Computed values

Mg2Zn4SeTe5 (P3m1) by PBEsol (remark: without LO-TO splitting) -> highest zone-center phonon 296 cm-1
O2 Sr1 (C2/c, No. 15), at 10 GPa by PBEsol (remark: without LO-TO splitting) -> highest zone-center phonon 982 cm-1 [expt.: O2 Sr1 (I4/mmm) at ambient pressure: highest zone-centre phonon = 865 cm⁻¹ (powder, Raman)]
O16 Sc7 Sr4 Y1 (Pm, No. 6), at 2 GPa by r2SCAN (remark: without LO-TO splitting) -> highest zone-center phonon 662 cm-1
Al2 In2 Sb5 Tl1 (Imm2, No. 44), at 3 GPa by PET-OMat-S (machine-learned potential) (remark: without LO-TO splitting) -> highest zone-center phonon 319 cm-1